First-principles data

Compound & Space group & System & Theory & Remark & Result & measured \\
\hline
W2NiCuAl4 & P4/mmm & - & PBEsol & - & mean atomic volume 13.8 Å3/atom & - \\
BaCoMnF7 & C2 & - & PBE+U & - & mean atomic volume 13.9 Å3/atom & - \\
rhombohedral ordered ZnSn$_{0.5}$Ge$_{0.5}$O$_{3}$ & R3 & - & rigid-ion Morse (force field) & - & mean atomic volume 10.2 Å3/atom & - \\
InBAl2As4 & Pm & -2.4% uniaxial strain along [100] & PBEsol & - & theoretical VBM–CBM gap 0.48 eV & - \\
Cu2MgHfS4 & P-3m1 & - & PBEsol & - & E$_{form}$ -0.77 eV per atom & - \\
Mo (molybdenum) & - & - & PBE & - & mean atomic volume 15.8 Å3/atom & volume 15.57 Å³/atom (diffraction) \\
Al3PAs2 & P3m1 & +1.5% biaxial strain in the (11-20) plane, other dimensions held & HSE06@PBE & - & theoretical VBM–CBM gap 2.02 eV & - \\
rhombohedral ordered AlP$_{0.2}$As$_{0.6}$Sb$_{0.2}$ & R3m & - & PBE+D3 & doubtful: it includes the strain energy of another functional's geometry & E$_{form}$ -0.43 eV per atom & - \\